Computed values

Bi4Sb2Te9, 2D form, -1% biaxial strain in its plane by PBE+D3 (remark: doubtful) -> electron affinity χ 4.14 eV
GeSSe, 2D form by PBEsol (remark: doubtful) -> electron affinity χ 5.90 eV
Mn2AlB2 MAB phase by CHGNet 0.3.0 (machine-learned potential) -> V/N 9.3 Å3/atom [experimental value: volume = 9.35 Å³/atom (diffraction)]
Sn2AsBr [Amm2, #38], at 0.5 GPa by rVV10 (remark: doubtful) -> electronic density of states near the Fermi level (within about 0.2 eV) 0.136 states/eV per atom
rutile TiO2 [P42/mnm] by r²SCAN -> theoretical lowest direct band-gap energy E_dir 2.174 eV [experimental value: smallest direct gap = 3.2 eV (rutile)]
ordered Cd0.25Zn0.75S0.875Se0.125 [Cm, #8], -0.75% biaxial strain in the (010) plane by PBEsol -> conduction-band effective mass 0.15 m₀
Ag2VO3 [P21/c, #14] by PBE+U -> magnetic moment 0.17 μB/atom
ZnSe [P4/nmm, #129] by PET-OMAD-S+D3(BJ) (machine-learned potential) -> relative energy vs. the sphalerite-type polymorph 149.0 meV/atom
AsTe [P63/mmc], started as wurtzite by PET-OMAD-S (machine-learned potential) -> V/N 31.1 Å3/atom
CdNi2GeO5 [P4/nmm] by PBE+U -> V/N 12.1 Å3/atom
K2NiF4-type Sr2MnO4, at 6 GPa by PBE -> V/N 12.6 Å3/atom [experimental value: Sr2MnO4 (I4/mmm) at ambient pressure: volume = 12.80 Å³/atom (diffraction)]
ordered In0.5GaAl0.5O3 [R3, #146], +1% uniaxial strain along [1-100] by r²SCAN -> E_strained − E_unstrained 0.866 meV/atom, uniaxial stress (+ tensile, − compressive) 2.799 GPa
HfTaNb2Si4 [Pmmm], at 20 GPa by PBE -> cell parameter a 3.531 Å, cell length b 4.471 Å, cell length c 7.418 Å, volumetric mass density 9.324 g/cm³, mean nearest-neighbour distance 2.553 Å, shortest center-to-vertex distance in the Si coordination polyhedron 2.540 Å
SnSi5C6 [P3m1, #156] by LAK -> conduction-band effective mass 0.44 m₀
TaAs [I41md] by r2SCAN+SOC -> modulus of rigidity (Hill average) 101.8 GPa, isotropic Young's modulus in the Voigt–Reuss–Hill (VRH) scheme 258.2 GPa, elastic stiffness c11 310.7 GPa, elastic stiffness c12 155.7 GPa, elastic stiffness c13 124.9 GPa, elastic stiffness c33 258.3 GPa
2H-Si, +3% biaxial strain in the (0001) plane by optB86b-vdW -> conduction-band effective mass 0.29 m₀ [experimental value: unstrained Si (phase not stated): electron mass = 0.19 m_e (light electrons (smaller of two masses))]
Zr4O7S [Pmm2, #25] by r²SCAN -> reciprocal of the direction-averaged inverse hole effective mass 1.194 m₀
Au2CuSn [P3m1] by PBE -> volumetric mass density 12.53 g/cm³, mean nearest-neighbour distance 2.729 Å, cell parameter a 3.268 Å, cell length c 8.256 Å, mean distance d_avg of the 12 nearest atoms from the Au site 3.050 Å
CdI2-type HfS2, +1.6% biaxial strain in the (0001) plane by PW91 -> theoretical lowest direct band-gap energy E_dir 1.726 eV
ordered In0.5Ga0.5P0.25As0.5Sb0.25 [Pmm2, #25], +0.8% uniaxial strain along [001] by PBEsol -> cell parameter a 4.176 Å, cell length b 8.369 Å, cell length c 5.986 Å, volumetric mass density 5.330 g/cm³, mean nearest-neighbour distance 2.505 Å, shortest center-to-vertex distance in the As coordination polyhedron 2.491 Å
PdAu2Ag2Sb [P-4m2, #115] by CHGNet 0.3.0 (machine-learned potential) -> V/N 21.8 Å3/atom
TiRu2Cu [P4/mmm, #123] by PET-MAD-S 1.6 (machine-learned potential) -> modulus of rigidity (Hill average) 56.57 GPa, isotropic Young's modulus in the Voigt–Reuss–Hill (VRH) scheme 154.5 GPa, elastic stiffness c11 249.8 GPa, elastic stiffness c12 157.1 GPa, elastic stiffness c13 166.3 GPa, elastic stiffness c33 243.8 GPa
C, 2D form, -1.2% biaxial strain in its plane by LDA -> E_strained − E_unstrained 10.33 meV/atom, mean in-plane stress (σxx + σyy)/2 (negative in compression) -5.318 N/m
Mo3ReS6Se2 [P3m1, #156], +3% biaxial strain in the (0001) plane by GFN1-xTB (tight binding) (remark: doubtful: it relaxed to a cell whose proportions differ from the given one's by over 8%) -> theoretical VBM–CBM gap 0.00 eV